Calculations on Y3MgIn2 (space group Cmmm) with r2SCAN meta-GGA yield a total magnetic moment per atom of 0.0 μB/atom.

Calculations on KAg2NbSe4 (space group Ama2) with HSE06 hybrid DFT yield a calculated band gap of 2.1 eV.

In the lab, MgMnGe (P4/nmm) shows an ordered moment of 3.3 μB (powder, for Mn, 2 K, neutron diffraction). With r2SCAN meta-GGA, we obtain for MgMnGe (space group P4/nmm) a largest atom-resolved magnetic moment of 3.58 Bohr magnetons, a saturation magnetization of 0.00 T, a magnitude of the spin polarization at the Fermi level of 0.00 % and an energetic preference for ferromagnetism over the lowest-lying alternative ordering of -150 meV per magnetic atom.

With HSE06 hybrid DFT, we obtain for β-ZrNI a calculated band gap of 1.4 eV.

With HSE06 hybrid DFT, we obtain for MnGa2O4 (space group Fd-3m) a calculated band gap of 3.2 eV.

Calculations on a (010)-oriented LiBiSnTe3 surface (space group Imm2) with r2SCAN+rVV10 yield a surface energy σ of 0.3 J/m2.

Calculations on HgIn2S4 (space group Fd-3m) with r2SCAN meta-GGA yield a compression modulus of 72 GPa.

With a fit to the RPA's screening (on r2SCAN's bands), we obtain for SrSiTeO6 (space group P312) a reciprocal screening length of 1.43 Å⁻¹.

With r2SCAN meta-GGA, we obtain for Cs2RuO4 (space group Pnma) (gap: HSE06, wavelength: 589, thickness: 200) a calculated E_P at the smallest direct gap of 0.01 eV.

With r2SCAN meta-GGA, we obtain for Ca2Ni6As5 (space group I4/mmm) a density ρ of 6.64 g cm⁻³, a ΔE vs. competing phases of 29 meV/atom, an atomisation energy per atom of 4.16 eV per atom and a density of states at the Fermi level of 0.61 per eV per atom.

With DD-r2SCANH with spin-orbit coupling, we obtain for Ag4(SO4)Te (space group P2_13) a calculated band gap of 2.1 eV.

With r2SCAN+D4, we obtain for Bi2TeSe5 (space group P2_1/m) a compression modulus of 16 GPa.

With r2SCAN+DMFT at 600 K with a fixed double counting, paramagnetic, from the conductivity under 0.5 eV, we obtain for Zr3Co2In3 (space group P-62m) a DMFT plasma frequency from the optical conductivity below 0.5 eV of 3.76 eV.

Calculations on NiRhTeO6 (space group P4_2nm) with HSE06 hybrid DFT yield a phonon mean free path at 50% cumulative lattice thermal conductivity at room temperature (BTE, HSE06) of 94.0 nm and a 4ph share of the total scattering rate of heat-carrying phonons at room temperature (HSE06 phonon BTE) of 2.6 %.

With r2SCAN meta-GGA, we obtain for Ni2ZrGe (space group P63/mmc) a compression modulus of 176 GPa.

Calculations on K2ZnSe2 (space group Ibam) with derived from AMSET without the carriers' screening of phonons (r2SCAN's bands fitted to HSE06's, with spin-orbit coupling), and from the phonons' Boltzmann equation (r2SCAN+rVV10) yield a p-type zT_max at 600 K with κ_lat extrapolated from 300 K of 0.142.